{"formula": "PbF2", "sg": "Fm-3m", "experiment": "C44 24.54 GPa (fluorite, single crystal)", "xc": "PBE", "C33 [GPa]": 102, "C44 [GPa]": 20.1, "C66 [GPa]": 20.1}
{"formula": "CuIn3K2Se6", "sg": "C2/c", "xc": "optB86b-vdW", "formation energy per atom [eV/atom]": -0.7}
{"formula": "alpha-SnS", "sg": "Pnma", "experiment": "electronic permittivity 14 (single crystal, along c, 300 K, oscillator fit to polarised far-infrared reflectivity)", "xc": "r²SCAN+rVV10", "high-frequency dielectric constant": 12.4}
{"formula": "S3TaTl", "sg": "Pnma", "experiment": "optical gap 0.78 eV (at an unstated temperature)", "xc": "PBE0", "theoretical direct band gap [eV]": 1.91}
{"formula": "wurtzite-derived BeN2Si", "experiment": "volume 8.36 Å³/atom (diffraction)", "xc": "optB88-vdW", "atomic volume [Å³ per atom]": 8}
{"formula": "BiO8Se2V", "sg": "P2_1/c", "xc": "r²SCAN+D3", "formation energy per atom [eV/atom]": -1.4}
{"formula": "rutile-type F2Zn", "experiment": "band gap 7.0 eV", "xc": "B3LYP", "theoretical direct band gap [eV]": 6.23}
{"formula": "AuNb3", "sg": "Pm-3n", "xc": "PBEsol", "formation energy per atom [eV/atom]": -0.1}
{"formula": "CCoO3", "sg": "R-3c", "experiment": "volume 9.37 Å³/atom (diffraction)", "xc": "PBE", "atomic volume [Å³ per atom]": 10}
{"formula": "B6LaNi12", "sg": "Cmc2_1", "xc": "PBE+D3", "formation energy per atom [eV/atom]": -0.4}
{"formula": "I5Nb", "sg": "P-1", "experiment": "I5Nb (phase not stated): band gap 1.0 eV", "xc": "MS2", "theoretical band gap Eg [eV]": 1.0}
{"formula": "YAP (AlO3Y)", "xc": "r2SCAN", "theoretical band gap Eg [eV]": 6.2}
{"formula": "TlSe-type STl", "experiment": "STl (α-NaFeO2 type, R-3m): optical gap 1.0 eV (normal conditions, approximate, optical absorption)", "xc": "AM05", "theoretical direct band gap [eV]": 0.86}
{"formula": "BaO11V6", "sg": "P6_3/mmc", "xc": "optB86b-vdW", "formation energy per atom [eV/atom]": -2.6}
{"formula": "FO5PbSeV", "sg": "Pbca", "xc": "BLYP", "formation energy per atom [eV/atom]": -1.8}
{"formula": "fluorite-type H2La", "experiment": "volume 15.17 Å³/atom (diffraction)", "xc": "BEEF-vdW", "atomic volume [Å³ per atom]": 15}
{"formula": "L21 GeMnRu2", "experiment": "ordered moment 3.8 μB (for Mn, neutron diffraction)", "xc": "HSE06+D3", "spin moment of manganese [Bohr magnetons]": 3.70}
{"formula": "half-Heusler CoSbZr", "experiment": "a = 6.068 Å (half-Heusler)", "xc": "PBE+D3", "cell length a [Å]": 6.030}
{"formula": "Br3Mo", "sg": "Pmmn", "xc": "HSE06+D3", "remark": "in its own antiferromagnetic order", "magnetic moment per atom [μ_B/atom]": 0.0}
{"formula": "B11Li6O22Rb5", "sg": "C2", "xc": "PBE+D3", "theoretical direct band gap [eV]": 4.64}
{"formula": "CuSO4·5H2O", "sg": "P-1", "experiment": "formation enthalpy -2278.2 kJ/mol for CuSO4(H2O)5 (triclinic, 298 K)", "xc": "r²SCANh", "formation energy per atom [eV/atom]": -1.1}
{"formula": "NaO4V2", "sg": "C2/c", "xc": "HSE06", "theoretical direct band gap [eV]": 1.43}
{"formula": "Pb2O3", "sg": "P21/c", "xc": "HSE06", "cell length a [Å]": 7.603, "unit-cell edge length b [Å]": 5.641, "c-axis lattice parameter [Å]": 7.865, "unit cell parameter beta [deg]": 112.90}
{"formula": "B2 CoAl", "sg": "Pm-3m", "xc": "OFR2", "magnetic moment per atom [μ_B/atom]": 0.0}
{"formula": "Al2MgO4 spinel", "sg": "Fd-3m", "experiment": "bulk modulus 197 GPa (polycrystal, 294 K, impulse excitation)", "xc": "r²SCAN+rVV10", "incompressibility [GPa]": 203}
{"formula": "Cs2AgSbCl6 double perovskite", "sg": "Fm-3m", "xc": "r²SCAN+rVV10, corrected for spin-orbit coupling", "formation energy per atom [eV/atom]": -1.6}
{"formula": "Sn3Zr5", "sg": "P6_3/mcm", "experiment": "a = 8.461 Å (Mn5Si3 type)", "xc": "r2SCAN", "cell length a [Å]": 8.524}
{"formula": "LiN3", "sg": "C2/m", "xc": "HSEsol", "polycrystalline shear modulus G [GPa]": 18.6, "polycrystalline Young's modulus E [GPa]": 48.1, "ν (polycrystalline)": 0.293, "C11 [GPa]": 72.7, "C12 [GPa]": 21.3, "C13 [GPa]": 15.7}
{"formula": "δ′-Al3Li", "experiment": "a = 4.01 Å (δ' (L1_2), precipitate in Al-Li alloys)", "xc": "r²SCAN0", "cell length a [Å]": 4.000}
{"formula": "pyrochlore O7Ti2Y2", "xc": "BLYP", "remark": "the highest polar mode's", "TO phonon frequency at Γ [cm⁻¹]": 510}
{"formula": "Sr2SnS3F2", "sg": "Pnma", "experiment": "volume 20.79 Å³/atom (diffraction)", "xc": "HSE06", "atomic volume [Å³ per atom]": 21}
{"formula": "CsO3V", "sg": "Pbcm", "case": "structure relaxed at the r²SCAN level", "xc": "HSE06 with spin-orbit coupling", "theoretical direct band gap [eV]": 4.74}